DFT results

According to EAM (force field), TiNi$_{5}$ in Cmmm has an atomic volume of 11.7 Å³/atom.

According to DFT-PBEsol, Ni$_{3}$HgAl$_{2}$ in P4/mmm has an atomic volume of 12.8 Å³/atom.

According to DFT-PBEsol, LuNi$_{2}$Sb in P6$_{3}$/mmc has an atomic volume of 16.4 Å³/atom.

At the r2SCAN+D3(BJ) level, AlSbGa$_{2}$Se$_{4}$Te$_{2}$ in R3m (SL with (m, n) = (1, 1)) shows an atomic volume of 26.5 Å³/atom.

At the PET-OMAD-S (machine-learned potential) level, Al$_{6}$BiSbTe$_{4}$ in P4/mmm (SL with (m, n) = (1, 1)) shows an atomic volume of 24.0 Å³/atom.

According to DFT-r2SCAN, ordered Cd$_{0.5}$Hg$_{0.5}$S in P4/mmm (SL with (m, n) = (1, 1)) has an atomic volume of 20.8 Å³/atom.

According to DFT-r2SCAN, LaFeAl$_{3}$ in Pm$\bar{3}$m has an atomic volume of 19.0 Å³/atom.

According to PET-MAD-S 1.6 (machine-learned potential), AgGa$_{3}$AsPSe$_{2}$ in Pmm2 (SL with (m, n) = (1, 1)) has an atomic volume of 23.2 Å³/atom.

At the DFT-r2SCAN level, ZnIn$_{2}$GeAs$_{2}$P$_{2}$ in Fmm2 (SL with (m, n) = (1, 1)) shows an atomic volume of 24.1 Å³/atom.

According to DFT (LDA), B2 MoW in Pm-3m (1 + 1 superlattice) has an atomic volume of 15.2 Å³/atom.

According to DFT-PBEsol, TaMnO2F4 in P4/mmm (2 + 2 superlattice) (remark: not the ground state) has an atomic volume of 14.7 Å³/atom.

At the DFT-r2SCAN level, Cs3RbK2BiAs in P3m1 (1 + 1 superlattice) shows an atomic volume of 48.2 Å³/atom.

Measurements on Ti (P63/mmc) find a volume of 17.66 Å³/atom (diffraction). At the DFT-r2SCAN level, ω-Ti shows an atomic volume of 17.0 Å³/atom.

Measurements on MgO (Fm-3m) find a volume of 9.34 Å³/atom (300 K, diffraction). According to rigid-ion Morse (force field), MgO in Fm-3m has an atomic volume of 9.5 Å³/atom.

At the HSE06+D3(BJ) level, ordered Ta$_{0.5}$Nb$_{0.5}$S$_{2}$ in R3m (SL with (m, n) = (1, 1)) shows an atomic volume of 17.8 Å³/atom.

At the DFT-r2SCAN level, Sr$_{3}$Ca$_{3}$Sn$_{2}$O in P$\bar{3}$m1 (SL with (m, n) = (2, 2)) shows an atomic volume of 29.2 Å³/atom.

At the PET-MAD-S 1.6 (machine-learned potential) level, Ca$_{6}$Mg$_{2}$CN in P4/mmm (SL with (m, n) = (2, 2)) shows an atomic volume of 26.2 Å³/atom.

According to DFT-PBEsol, Fe$_{2}$CoPt in I4/mmm has an atomic volume of 12.1 Å³/atom.

According to PET-MAD-S 1.6 (machine-learned potential), HfV$_{3}$ in P4/nmm has an atomic volume of 15.6 Å³/atom.

According to r2SCAN+SOC, BaSrO2 in P-6m2 (3 + 3 superlattice) has an atomic volume of 18.7 Å³/atom.

At the DFT-r2SCAN level, PdPtTe$_{2}$ in P$\bar{3}$m1 (SL with (m, n) = (1, 1)) shows an atomic volume of 21.9 Å³/atom.

At the DFT-r2SCAN level, Zr$_{3}$GaC in Cmcm shows an atomic volume of 17.8 Å³/atom.

According to DFT-PBEsol, Nb2Ru3Ge2 in R3m has an atomic volume of 15.6 Å³/atom.

According to DFT-PBEsol, ZrTiTa2V4Ge4 in Pmm2 (2 + 2 superlattice) has an atomic volume of 15.3 Å³/atom.

According to EAM (force field), MoAu$_{3}$ in I4/mmm (remark: doubtful: it relaxed to a cell whose proportions differ from the given one's by over 8%) has an atomic volume of 17.2 Å³/atom.

According to DFT-r2SCAN, Cu5Au5Sn2 in P2 (1 + 1 superlattice) has an atomic volume of 15.8 Å³/atom.

At the MACE-MPA-0 (machine-learned potential) level, Zr$_{2}$PtCo$_{3}$Ge$_{4}$ in P$\bar{4}$m2 shows an atomic volume of 15.4 Å³/atom.

At the SOGGA level, TaVIr$_{2}$ in P4/mmm (SL with (m, n) = (4, 4)) shows an atomic volume of 14.4 Å³/atom.

According to DFT-r2SCAN, TiNbAl2 in P4/mmm (2 + 2 superlattice) has an atomic volume of 16.4 Å³/atom.

As measured, Ca3GeO (Pm-3m) has a volume of 21.14 Å³/atom (diffraction). At the r2SCAN+D3(BJ)-ATM level, cubic antiperovskite Ca$_{3}$GeO shows an atomic volume of 20.5 Å³/atom.

At the PET-OMat-S (machine-learned potential) level, LiSmTeSe in R$\bar{3}$m (SL with (m, n) = (2, 2)) shows an atomic volume of 27.0 Å³/atom.

At the PET-OMAD-S (machine-learned potential) level, Zr$_{8}$Rh$_{2}$CuAg in Pmmm (SL with (m, n) = (1, 1)) shows an atomic volume of 19.1 Å³/atom.